Simulation summary

[DFT-PBEsol] TiTaSi2 (space group P-6m2, No. 187), -1.2% strain applied along the [001] axis (remark: without LO-TO splitting): highest zone-center phonon = 416 cm⁻¹
[r²SCAN+D4] hawleyite (cadmium monosulfide), under biaxial strain of +3% in the (001) plane (remark: without LO-TO splitting): highest zone-center phonon = 232 cm⁻¹; vs experiment: CdS (F-43m): highest zone-centre phonon 246 cm⁻¹ (film, 4.1 nm, 100 K, in situ resonant Raman)
[DFT-PBE] mercury(II) sulfide (HgS) (space group P3221, No. 154) (remark: without LO-TO splitting): highest zone-center phonon = 340 cm⁻¹; vs experiment: highest zone-centre phonon 342 cm⁻¹ (Raman and infrared spectroscopy)
[MACE-MPA-0 (machine-learned potential)] Mn2Cu3Ni3 (space group P-4m2, No. 115) (remark: without LO-TO splitting): highest zone-center phonon = 251 cm⁻¹
[DFT-r2SCAN] MoReS4, 2D form (remark: without LO-TO splitting): highest zone-center phonon = 424 cm⁻¹
[DFT-PBE] sodium indate (NaInO2) (space group R-3m, No. 166), under biaxial strain of +0.8% in the (0001) plane (remark: without LO-TO splitting): highest zone-center phonon = 454 cm⁻¹
[AM05] NaGa4 (space group I4/mmm, No. 139) (remark: without LO-TO splitting): highest zone-center phonon = 257 cm⁻¹
[DFT-PBEsol] SiWO4 (space group Cmmm, No. 65) (remark: without LO-TO splitting): highest zone-center phonon = 896 cm⁻¹